Simulation summary

When Fe6C3N2 [R-3m] (at 4 GPa) is calculated with GGA-PBEsol, the density of states within about 0.4 eV of the Fermi level is 0.771 states/eV per atom.
When Hg$_{5}$S$_{3}$Se$_{2}$ [Cm] (+0.8% [010] uniaxial strain) is calculated with mBJ, the calculated band gap is 0.4 eV.
When CdTe$_{2}$Zn [P-4m2] (+2% [110] uniaxial strain) is calculated with GGA-PBEsol, the mean electron mass is 0.07 m_e.
We ran MS1 on SSn [P6$_{3}$/mmc] (at a pressure of 1.5 GPa) and found that its density of states within about 0.2 eV of the Fermi level is 0.168 states/eV per atom, its mean Fermi velocity is 6.060 10⁵ m/s and its enthalpy relative to the rocksalt structure is 81.23 meV/atom.
We ran PET-OMat-S (machine-learned potential) on GeMgNSr$_{2}$ [P2$_{1}$/m] and found that its shear modulus (Hill average) is 21.00 GPa, its Young's modulus (Hill average) is 52.95 GPa, its Poisson's ratio (Hill average) is 0.261, its longitudinal speed of sound in a polycrystal is 4.088 km/s, its transverse speed of sound in a polycrystal is 2.325 km/s and its elastic Debye temperature is 265.0 K.
When C$_{18}$H$_{10}$Cl$_{2}$ [P-1] is calculated with CHGNet 0.3.0+D3(BJ) (machine-learned potential) (remark: doubtful: it relaxed to a cell whose proportions differ from the given one's by over 8%), the volume is 10 Å³/atom. Experimentally, it has a volume of 10.80 Å³/atom (293 K, diffraction).
We ran GGA-PBEsol on O$_{4}$TaY [P-4m2] (at a pressure of 5 GPa) and found that its hole mass (harmonic mean over directions) is 1.312 m_e.
We ran v2-sregTM on La$_{2}$Pd$_{2}$Tl [P4/mbm] (at a pressure of 4.5 GPa) and found that its calculated band gap is 0.0 eV.
When F$_{6}$NO$_{2}$Ta [C2/m] is calculated with HSE06+D3(BJ), the calculated smallest direct gap is 6.005 eV.
We ran r²SCAN on CoSi$_{2}$V$_{5}$ [P-4m2] and found that its elastic constant C33 is 470.3 GPa, its elastic constant C44 is 114.0 GPa, its Poisson's ratio (Hill average) is 0.261, its longitudinal speed of sound in a polycrystal is 7.823 km/s, its transverse speed of sound in a polycrystal is 4.449 km/s and its elastic Debye temperature is 638.4 K.
When As$_{2}$Ba$_{2}$Ca [Ibam] is calculated with WC, the calculated band gap is 0.8 eV.
When FeMnWZn [F-43m] is calculated with AM05, the density of states within about 0.2 eV of the Fermi level is 0.910 states/eV per atom, the mean Fermi velocity is 1.858 10⁵ m/s, the spin polarisation near the Fermi level is -72.52 % and the largest spin moment on one atom is 0.589 μB.